Simulation summary

compound & symmetry & system & functional & result & measured \\
\hline
Mg2PN3 & Cmc21 & - & PBEsol & theoretical smallest direct gap 4.334 eV & - \\
InAlB2N4 & P3m1 & - & vdW-DF & theoretical smallest direct gap 0.707 eV & - \\
triclinic tetrathiafulvalene (C$_6$H$_4$S$_4$) & - & at 1 GPa & HSE06+D3(BJ) & theoretical smallest direct gap 2.518 eV; hole mass (harmonic mean over directions) 1.997 m_e & - \\
MoCl6 & P-31m & at 2 GPa & GW (G0W0 from r2SCAN) & theoretical smallest direct gap 2.164 eV & - \\
tetragonal silver gallium sulfide & - & +1.6% biaxial strain in the (110) plane & HSE06 & theoretical smallest direct gap 2.213 eV; hole mass (harmonic mean over directions) 0.577 m_e; mean in-plane stress, positive in tension 1.661 GPa & unstrained AgGaS2 (I-42d): band gap = 2.7 eV (300 K, thermal gap) \\
Mg2Cd8S6TeSe3 & Pm & at 6 GPa & HSE06 & theoretical smallest direct gap 1.942 eV & - \\
Ge1 S1 Se1 Sn1 & P2$_1$/m, no. 11 & +2% biaxial strain in the (001) plane, other dimensions held & r2SCAN+rVV10 & theoretical smallest direct gap 1.427 eV & - \\
RbTlSc2Se4 & P-6m2 & - & GAM & theoretical smallest direct gap 1.696 eV & - \\
4H-silicon carbide & - & +4.5% shear strain between [1-100] and [11-20] & DD-r2SCANH & theoretical smallest direct gap 4.477 eV & unstrained SiC (cubic, F-43m): smallest direct gap = 6.0 eV (300 K) \\
thortveitite-type indium disilicate & - & - & HSE06 & theoretical smallest direct gap 4.812 eV & - \\
calcium tungstate & R$\bar{3}$m, no. 166 & on the lattice of CaUO4 & M06-SX & theoretical smallest direct gap 3.416 eV & - \\
lutetium tantalate & Cmc2$_1$, no. 36 & +2% uniaxial strain along [001] & HSE06 & theoretical smallest direct gap 5.334 eV & - \\
Mg2 O3 Pb1 & Immm, no. 71 & - & HSE06 & theoretical smallest direct gap 2.715 eV; hole mass (harmonic mean over directions) 0.453 m_e & - \\
CaAgTeBr & R-3m & - & B3PW91 & theoretical smallest direct gap 2.983 eV & - \\
Mg1 O6 Zn5 & C222, no. 21 & +1.6% biaxial strain in the (010) plane & revTPSS & theoretical smallest direct gap 0.949 eV & - \\
Cl4 Cs2 I2 Te1 & I4/m, no. 87 & - & HSE06 & theoretical smallest direct gap 2.785 eV; hole mass (harmonic mean over directions) 1.522 m_e & - \\
PF3 & P63 & at 2 GPa & rev-vdW-DF2 & theoretical smallest direct gap 5.829 eV & - \\
InB3P3As & Cm & - & TASK & theoretical smallest direct gap 0.648 eV & - \\
monoclinic magnesium tungstate & - & -1.5% uniaxial strain along [010], other dimensions held & HSE06 & theoretical smallest direct gap 5.039 eV; energy relative to the unstrained cell 2.108 meV/atom; uniaxial stress, positive in tension -3.688 GPa & MgWO4 (P2/c): optical gap = 4.17 eV (at an unstated temperature, by ultraviolet–visible spectroscopy, on a sample made by solid-state reaction) \\
KBiSn2O6 & R3 & on the lattice of KBiTi2O6 & DSH & theoretical smallest direct gap 5.756 eV; median energy of the optical transitions 10.90 eV & - \\
Ga4BP5 & I-4m2 & - & B3LYP & theoretical smallest direct gap 1.994 eV & - \\
ordered AlAs$_{0.2}$Sb$_{0.8}$ & I$\bar{4}$, no. 82 & - & GW (G0W0 from r2SCAN) & theoretical smallest direct gap 2.389 eV & - \\
Ga2 Mg1 S1 Se3 & P1, no. 1 & - & PBEsol+D3 & theoretical smallest direct gap 2.050 eV & - \\
wurtzite CdTe & P63mc & +0.8% biaxial strain in the (10-10) plane & r2SCAN & theoretical smallest direct gap 1.124 eV & CdTe (wurtzite, P63mc): band gap = 1.53 eV (nanostructure, micro-photoluminescence) \\